When Ge4SSe2Te (Pm) (-2% biaxial strain in the (001) plane) is calculated with rev-vdW-DF2, the unit cell dimension a is 4.374 Å, the length of lattice vector b is 3.841 Å, the length of lattice vector c is 11.21 Å, the calculated density is 5.364 g/cm³, the average distance from each atom to its closest neighbor is 2.549 Å and the smallest first-neighbour distance of germanium is 2.407 Å.

When ZnTe (P6222) is calculated with PBE+D3, the average volume per atom is 26 Å3/atom. When ZnTe (F-43m) is measured, the volume is 28.22 Å³/atom (diffraction).

We ran GGA-PBE on trigonal ordered Ge₀.₇₅Si₁.₂₅C (P3m1, No. 156) and found that its average volume per atom is 15 Å3/atom.

We ran BLYP on tetragonal SrAgSH (P4/nmm, No. 129) (constrained to the SrAgSF lattice) and found that its electron band mass is 0.28 mₑ.